Simulation summary

Calculations on Zr₂VW₂ReO₁₆ (space group P1) with r2SCAN+rVV10 yield a calculated bandgap of 2.56 eV.
Calculations on KCo₂S₂ (space group I4/mmm) with r2SCAN yield a ΔEf of -0.74 eV atom⁻¹.
With r2SCAN+rVV10, we obtain for K₄Ge₂Te (space group Fd-3m) a rigidity modulus of 2 GPa and a Young's modulus of elasticity of 7 GPa.
Calculations on GeO₂ (space group C2/c) with r2SCAN yield an average volume per atom of 13.4 Å3/atom. Measurements on GeO2 (P42/mnm) find a volume of 9.23 Å³/atom (diffraction).
Calculations on PbTi₇Si₁₆O₄₈ (space group P2) with r2SCANh yield a ρ of 3.47 g/cm³.
With r2SCAN, we obtain for W₂MoN₃(100) surface (space group P4/mmm) a surface energy of 2.02 J m⁻².
With r2SCAN+rVV10, we obtain for VS₂ (space group P6₃/mmc) (remark: the magnetic order is undecided) a net spin moment of 0.31 Bohr magnetons per atom.
With r2SCAN+rVV10, we obtain for KCu₂NbSe₄ (space group Ama2) a net spin moment of 0.00 Bohr magnetons per atom.
Calculations on the (0001) surface of Ti20PtCu16P24Te8 (space group P-3m1) with r2SCAN yield an electron work function of 4.83 eV.
With r2SCAN+rVV10, we obtain for GeSb₆Te (space group Pm) a net spin moment of 0.00 Bohr magnetons per atom.
Calculations on GdSi₆₂N (space group R3m) with r2SCAN yield a ΔEf of 0.02 eV atom⁻¹.
Calculations on NaMn₇Ir₆As (space group P4/nmm) with r2SCAN yield a mean specific surface energy of the Wulff polyhedron of 0.60 J m⁻², a fraction of the Wulff shape covered by the predominant {hkl} family of 82 %, a Wulff shape flatness of 8.01, an elongation of the crystal's equilibrium form of 1 and an equilibrium morphology sphericity of 0.49.
With r2SCAN, we obtain for PdAl2 (space group Im-3m) a ΔEf of -0.53 eV atom⁻¹.
With r2SCAN+rVV10, we obtain for Cs₂LiY₃Se₆ (space group P321) a ΔEf of -1.98 eV atom⁻¹.
With HSE06, we obtain for BiAsO₃ (space group P-1) a calculated Eg (direct) of 3.51 eV and a calculated band gap including spin-orbit coupling of 3.22 eV.
With r2SCAN+rVV10, we obtain for ScTe₄ (space group P4/mcc) a ρ of 5.91 g/cm³, an energy relative to competing phases of 67 meV/atom, a cohesive energy Ec of 3.50 eV atom⁻¹ and a DOS(EF) of 0.36 per eV per atom.